| crystal | space group | case | method | remark | net magnetic moment μ [μB per atom] | measured |
|---|---|---|---|---|---|---|
| EuRu2SiP | I4mm | - | TASK | - | 1.4 | - |
| ordered CdMnS0.5Se1.5 | P1 | +2.4% uniaxial deformation along [001] | DFT-PBEsol | - | 0.0 | - |
| Rb2LiNiF6 | Fm-3m | moments aligned ferromagnetically | r²SCAN-L | - | 0.1 | - |
| LaMoO4 | I41/amd | fixed GdMoO4 cell | DFT-PBEsol | - | 0.2 | - |
| oxygen | P42/mnm | - | TASK | - | 1.0 | - |
| MnCoB2 | Pmc21 | pressure: 4 GPa | hybrid DFT (HSE06) | doubtful: the cell isn't fully relaxed | 1.2 | Co0.5Mn0.5B (alloy, Pnma) at ambient pressure: saturation moment per atom = 0.4245 μB (VSM) |
| Ag2FeCuP2O8 | P-4 | +3% uniaxial strain along [001], other dimensions held | revPBE0 | doubtful: it relaxed to a cell whose proportions differ from the given one's by over 8% | 0.4 | - |
| CoNi2V2O8 | Cmce | - | PBE+U | - | 0.0 | - |
| SrVF6 | R-3m | fixed BaVF6 cell | DFT (LDA) | - | 0.1 | - |
| ordered Fe2NiAl0.5Ga0.5 | P-4m2 | - | DFT (r2SCAN) | - | 1.3 | - |
| RuFe8 | I4/mmm | - | DFT (r2SCAN) | - | 2.4 | - |
| Fe5Sn2Si | Cmmm | - | BEEF-vdW | not the ground state | 0.2 | - |
| thallium manganese trifluoride | Pm-3m | - | LDA+U | - | 0.0 | - |
| neptunium(III) iodide | - | free-standing 2D crystal | PBEsol+SOC | - | 0.9 | - |
| Li2VF6 | P-31m | - | LDA+U | - | 0.1 | - |
| ordered Ba0.5Sr0.5Co2O4 | P-3 | +3% axial strain along [0001] at fixed cross-section | BLYP | - | 0.0 | - |
| MnCo2Al | Fm-3m | - | DFT-PBEsol | - | 1.0 | saturation moment per atom = 1 μB |
| uranium digermanide | Cmmm | +3% biaxial strain parallel to (100) | DFT (LDA) | - | 0.5 | unstrained UGe2 (orthorhombic, ferromagnetic, Cmmm): saturation moment per atom = 0.4667 μB |
| α-elemental iron | - | -2.4% axial strain along [111] at fixed cross-section | WC | - | 2.0 | unstrained Fe (bcc, Im-3m): saturation moment per atom = 2.2 μB (0 K) |
| Cr2Al | P-3m1 | FM configuration | WC | - | 0.0 | - |
| Na3PuO4 | Fmmm | under biaxial strain of +3.6% in the (001) plane, other dimensions fixed | DFT-PBEsol | - | 0.4 | - |
| MnMoAs2 | Pmn21 | ↑↑↓↓ | DFT (r2SCAN) | - | 0.0 | - |
| FePtNi14 | Amm2 | - | DFT-PBEsol | - | 0.7 | - |
| rutile molybdenum(IV) oxide | P42/mnm | - | hybrid DFT (HSE06) | doubtful: the cells may differ in a second way, such as a distortion that only some of them made, so their differences needn't come from the stated change | 0.7 | - |
| Ni2CoGaO6 | R3 | - | DFT-PBEsol | - | 0.2 | - |
| C1b NiMnSb | - | - | WC | - | 1.3 | saturation moment per atom = 1.317 μB (half-Heusler, MgAgAs-type C1b, single crystal, 2 K, SQUID-VSM magnetometry) |
| SrMoFeP2 | I-4m2 | moments aligned ↑↑↓ | hybrid DFT (HSE06) | - | 0.2 | - |
| Cu3Co5 | Pmm2 | - | BEEF-vdW | - | 1.0 | - |
| FeSn2 | I4/mcm | - | DFT-PBEsol | - | 0.5 | - |
| Mo2IrO6 | P-3m1 | pressure: 5 GPa | DFT (LDA) | not the ground state | 0.4 | - |
| MoMnSe4 | C2/m | - | DFT (LDA) | - | 0.4 | - |
| K2NiF4-type Rb2NiF4 | - | moments aligned ↑↑↓ | DFT (r2SCAN) | - | 0.1 | - |